{"formula": "InAl2N3", "sg": "Cmc21", "xc": "r²SCAN", "G_VRH [GPa]": 94.91, "polycrystalline Young's modulus (Hill) [GPa]": 242.8, "ν (Hill average)": 0.279, "Vickers hardness HV from an empirical formula [GPa]": 14.33, "polycrystalline longitudinal sound velocity [km/s]": 7.976, "transverse acoustic velocity vT in polycrystalline form [km/s]": 4.413}
{"formula": "Ba2SrSn3O9", "sg": "P-3m1", "xc": "rigid-ion Morse (force field)", "G_VRH [GPa]": 91.86, "polycrystalline Young's modulus (Hill) [GPa]": 229.9, "highest zone-center phonon frequency of the computed cell [cm⁻¹]": 808.4, "mixing enthalpy with respect to Pm-3m BaSnO₃ and Pm-3m SrSnO₃ [meV per atom]": 1.451, "ν (Hill average)": 0.251, "polycrystalline longitudinal sound velocity [km/s]": 6.336}
{"formula": "InP", "xc": "GFN1-xTB (tight binding)", "G_VRH [GPa]": 25.25, "polycrystalline Young's modulus (Hill) [GPa]": 67.42, "elastic stiffness coefficient c11 [GPa]": 90.66, "elastic stiffness coefficient c12 [GPa]": 56.73, "elastic stiffness coefficient c44 [GPa]": 32.97, "ν (Hill average)": 0.335, "experiment": "shear modulus 34 GPa, Young's modulus 86 GPa, C11 102.2 GPa (zinc-blende, single crystal, 298 K, average of three measurements, ultrasound velocity), C12 56.1 GPa, C44 45.6 GPa, Poisson's ratio 0.37 (zincblende, single crystal, 300 K, stress and strain within (111) plane, derived from measured elastic constants, ultrasound velocity)"}
{"formula": "tetragonal Ni₂FeMn", "sg": "P4mm", "xc": "PET-OMat-S (machine-learned potential)", "G_VRH [GPa]": 77.07, "polycrystalline Young's modulus (Hill) [GPa]": 193.6, "elastic stiffness coefficient c11 [GPa]": 268.1, "elastic stiffness coefficient c12 [GPa]": 30.38, "elastic stiffness coefficient c13 [GPa]": 104.2, "elastic stiffness coefficient c33 [GPa]": 177.9}